tetragonal Sr$_{2}$InTaO$_{6}$ (P4/mmm) / r2SCAN / D$_{calc}$ 6.821 g cm⁻³ / average nearest-neighbor distance ⟨d$_{NN}$⟩ 2.150 Å / length of lattice vector a 4.079 Å / cell length c 8.298 Å / mean distance between the tantalum site and the 6 closest atoms 2.004 Å
hexagonal HfCo$_{3}$B$_{2}$ (P6/mmm) / PBE / D$_{calc}$ 10.21 g cm⁻³ / average nearest-neighbor distance ⟨d$_{NN}$⟩ 2.184 Å / length of lattice vector a 4.809 Å / cell length c 3.060 Å / mean distance between the hafnium site and the 20 closest atoms 2.849 Å; vs lab value: a = 4.84, c = 3.036 Å (diffraction)
rhombohedral Sc$_{3}$GaH$_{12}$ (R$\bar{3}$m) / r2SCAN / D$_{calc}$ 1.399 g cm⁻³ / average nearest-neighbor distance ⟨d$_{NN}$⟩ 1.852 Å / length of lattice vector a 7.312 Å / cell length c 16.66 Å / mean distance between the scandium site and the 6 closest atoms 1.952 Å
monoclinic ordered Mg$_{0.5}$Hg$_{0.5}$Se$_{0.25}$Te$_{0.75}$ (Pm) / PBEsol / D$_{calc}$ 5.843 g cm⁻³ / average nearest-neighbor distance ⟨d$_{NN}$⟩ 2.703 Å / length of lattice vector a 7.757 Å / b lattice parameter 4.529 Å / cell length c 7.828 Å / β (conventional cell) 109.6 deg
orthorhombic PbPd$_{3}$Se$_{4}$ (Pmmm) / LDA / D$_{calc}$ 7.487 g cm⁻³ / average nearest-neighbor distance ⟨d$_{NN}$⟩ 2.463 Å / length of lattice vector a 3.629 Å / b lattice parameter 3.750 Å / cell length c 13.73 Å / d$_{avg}$ (Se site to first-shell neighbours) 2.409 Å
YRu2Ge2 (I4/mmm) / PBEsol / D$_{calc}$ 8.367 g cm⁻³ / average nearest-neighbor distance ⟨d$_{NN}$⟩ 2.575 Å / length of lattice vector a 4.205 Å / cell length c 9.795 Å / mean distance between the yttrium site and the 18 closest atoms 3.274 Å; vs lab value: a = 4.225, c = 9.837 Å (CeAl2Ga2 type)
orthorhombic BeS$_{2}$ (Cccm) / PBEsol / D$_{calc}$ 1.963 g cm⁻³ / average nearest-neighbor distance ⟨d$_{NN}$⟩ 2.081 Å / length of lattice vector a 5.380 Å / b lattice parameter 7.487 Å / cell length c 6.143 Å / mean distance between the beryllium site and the 8 closest atoms 2.717 Å
orthorhombic CsRbSnBrI$_{5}$ (Imm2) / r2SCAN / D$_{calc}$ 4.412 g cm⁻³ / average nearest-neighbor distance ⟨d$_{NN}$⟩ 3.097 Å / length of lattice vector a 8.265 Å / b lattice parameter 8.302 Å / cell length c 11.54 Å / d$_{avg}$ (Br site to first-shell neighbours) 2.646 Å
rock salt HfN (Fm$\bar{3}$m), -1.5% biaxial strain in the (001) plane / PBEsol / D$_{calc}$ 14.48 g cm⁻³ / average nearest-neighbor distance ⟨d$_{NN}$⟩ 2.211 Å / smallest first-neighbour distance of nitrogen 2.211 Å / longest N bond length in the first coordination shell 2.256 Å / ε$_{zz}$ (z normal to the (001) plane) 0.503 %; vs lab value: unstrained HfN (cubic, Fm-3m): density = 13.9 g/cm³
Ir2NiSi6 (I4/mmm) / PBEsol / D$_{calc}$ 7.793 g cm⁻³ / average nearest-neighbor distance ⟨d$_{NN}$⟩ 2.398 Å / length of lattice vector a 3.934 Å / cell length c 16.84 Å / mean distance between the iridium site and the 8 closest atoms 2.447 Å
hexagonal SiPb (P6$_{3}$/mmc) / PBEsol / D$_{calc}$ 8.048 g cm⁻³ / average nearest-neighbor distance ⟨d$_{NN}$⟩ 2.912 Å / length of lattice vector a 3.886 Å / cell length c 7.423 Å / mean distance between the lead site and the 6 closest atoms 2.912 Å
rhombohedral CSi$_{7}$ (R3) / PBEsol / D$_{calc}$ 2.783 g cm⁻³ / average nearest-neighbor distance ⟨d$_{NN}$⟩ 2.078 Å / length of lattice vector a 8.751 Å / cell length c 5.630 Å / mean distance between the carbon site and the 4 closest atoms 1.962 Å
orthorhombic NbMoN$_{2}$ (Pmm2) / PBE / D$_{calc}$ 8.537 g cm⁻³ / average nearest-neighbor distance ⟨d$_{NN}$⟩ 2.208 Å / length of lattice vector a 2.861 Å / b lattice parameter 2.917 Å / cell length c 5.054 Å / mean distance between the niobium site and the 6 closest atoms 2.213 Å
Zr6GaAl5 (C2/m) / PBEsol / D$_{calc}$ 5.577 g cm⁻³ / average nearest-neighbor distance ⟨d$_{NN}$⟩ 2.937 Å / length of lattice vector a 8.531 Å / b lattice parameter 8.213 Å / cell length c 6.736 Å / β (conventional cell) 108.4 deg
RbScTiO4 (I4mm) / PBEsol / D$_{calc}$ 3.861 g cm⁻³ / average nearest-neighbor distance ⟨d$_{NN}$⟩ 2.107 Å / length of lattice vector a 3.484 Å / cell length c 17.17 Å / mean distance between the scandium site and the 8 closest atoms 2.380 Å
orthorhombic Au$_{4}$PbSiP$_{4}$ (Amm2) / PBE / D$_{calc}$ 9.162 g cm⁻³ / average nearest-neighbor distance ⟨d$_{NN}$⟩ 2.367 Å / length of lattice vector a 11.03 Å / b lattice parameter 3.257 Å / cell length c 11.57 Å / d$_{avg}$ (Si site to first-shell neighbours) 2.499 Å
hexagonal BaCdMn$_{2}$O$_{6}$ (P$\bar{6}$m2) / PBE / D$_{calc}$ 5.780 g cm⁻³ / average nearest-neighbor distance ⟨d$_{NN}$⟩ 2.084 Å / length of lattice vector a 5.541 Å / cell length c 4.923 Å / mean distance between the cadmium site and the 12 closest atoms 2.893 Å
tetragonal Sr$_{2}$ScNbO$_{6}$ (P4/mmm) / PBEsol / D$_{calc}$ 5.155 g cm⁻³ / average nearest-neighbor distance ⟨d$_{NN}$⟩ 2.127 Å / length of lattice vector a 4.032 Å / cell length c 8.108 Å / mean distance between the niobium site and the 6 closest atoms 1.987 Å
tetragonal Ir$_{3}$Ag$_{3}$Sb$_{2}$ (P4mm) / PBEsol / D$_{calc}$ 14.00 g cm⁻³ / average nearest-neighbor distance ⟨d$_{NN}$⟩ 2.781 Å / length of lattice vector a 4.058 Å / cell length c 8.235 Å / d$_{avg}$ (Ir site to first-shell neighbours) 2.808 Å
cubic PtIrSi (F$\bar{4}$3m) / PBE / D$_{calc}$ 15.02 g cm⁻³ / average nearest-neighbor distance ⟨d$_{NN}$⟩ 2.461 Å / length of lattice vector a 5.684 Å / mean distance between the iridium site and the 4 closest atoms 2.461 Å
Ba2ZrTiO6 (P4mm) / PBEsol / D$_{calc}$ 6.130 g cm⁻³ / average nearest-neighbor distance ⟨d$_{NN}$⟩ 2.139 Å / length of lattice vector a 5.748 Å / cell length c 4.180 Å / shortest Ti nearest-neighbor distance 1.809 Å
cubic PtCuAl (F$\bar{4}$3m) / PBEsol / D$_{calc}$ 10.33 g cm⁻³ / average nearest-neighbor distance ⟨d$_{NN}$⟩ 2.461 Å / length of lattice vector a 5.684 Å / mean distance between the platinum site and the 4 closest atoms 2.461 Å
trigonal WCoSi (P3$_{1}$12) / LDA / D$_{calc}$ 12.12 g cm⁻³ / average nearest-neighbor distance ⟨d$_{NN}$⟩ 2.448 Å / length of lattice vector a 4.561 Å / cell length c 6.178 Å / mean distance between the silicon site and the 12 closest atoms 2.616 Å
tetragonal Ru$_{3}$Nb$_{3}$CN$_{5}$ (P4mm) / PBEsol / D$_{calc}$ 9.102 g cm⁻³ / average nearest-neighbor distance ⟨d$_{NN}$⟩ 2.119 Å / length of lattice vector a 3.030 Å / cell length c 13.20 Å / mean distance between the ruthenium site and the 6 closest atoms 2.158 Å
Cu2O (Pn-3m), +1.5% biaxial strain in the (001) plane / PBEsol / D$_{calc}$ 6.252 g cm⁻³ / average nearest-neighbor distance ⟨d$_{NN}$⟩ 1.835 Å / smallest first-neighbour distance of oxygen 1.835 Å / longest O bond length in the first coordination shell 1.835 Å / ε$_{zz}$ (z normal to the (001) plane) -2.673 %; vs lab value: unstrained Cu2O (cuprite, Pn-3m): density = 6.1047 g/cm³ (299 K, X-ray density)
InAlN2 (P4/mmm) / PBEsol / D$_{calc}$ 6.580 g cm⁻³ / average nearest-neighbor distance ⟨d$_{NN}$⟩ 2.204 Å / length of lattice vector a 3.118 Å / cell length c 4.409 Å / mean distance between the indium site and the 6 closest atoms 2.205 Å
trigonal ordered Mg$_{0.5}$Zn$_{0.5}$Te (P3m1) / PBEsol / D$_{calc}$ 4.676 g cm⁻³ / average nearest-neighbor distance ⟨d$_{NN}$⟩ 2.672 Å / length of lattice vector a 4.401 Å / cell length c 7.301 Å / mean distance between the magnesium site and the 4 closest atoms 2.757 Å
SrCaTa2O6 (I-42m) / PBE / D$_{calc}$ 7.449 g cm⁻³ / average nearest-neighbor distance ⟨d$_{NN}$⟩ 2.150 Å / length of lattice vector a 5.667 Å / cell length c 8.130 Å / mean distance between the tantalum site and the 6 closest atoms 2.035 Å
rhombohedral PbBeS$_{2}$ (R3m) / LDA / D$_{calc}$ 5.451 g cm⁻³ / average nearest-neighbor distance ⟨d$_{NN}$⟩ 2.270 Å / length of lattice vector a 3.589 Å / cell length c 22.96 Å / mean distance between the beryllium site and the 4 closest atoms 2.143 Å
monoclinic WTiS$_{2}$Se$_{2}$ (Cm) / PBE+D3(BJ) / D$_{calc}$ 6.646 g cm⁻³ / average nearest-neighbor distance ⟨d$_{NN}$⟩ 2.443 Å / length of lattice vector a 12.21 Å / b lattice parameter 3.274 Å / cell length c 5.762 Å / β (conventional cell) 100.1 deg
trigonal ordered NbReS$_{2.5}$Se$_{1.5}$ (P3m1) / PBE+D3(BJ) / D$_{calc}$ 7.073 g cm⁻³ / average nearest-neighbor distance ⟨d$_{NN}$⟩ 2.457 Å / length of lattice vector a 3.303 Å / cell length c 23.75 Å / mean distance between the rhenium site and the 6 closest atoms 2.430 Å
YAlO3 (R-3c) / PBEsol / D$_{calc}$ 5.418 g cm⁻³ / average nearest-neighbor distance ⟨d$_{NN}$⟩ 1.956 Å / length of lattice vector a 5.256 Å / cell length c 12.60 Å / shortest Al nearest-neighbor distance 1.888 Å; vs lab value: YAlO3 (orthorhombic perovskite, Pnma): density = 5.35 g/cm³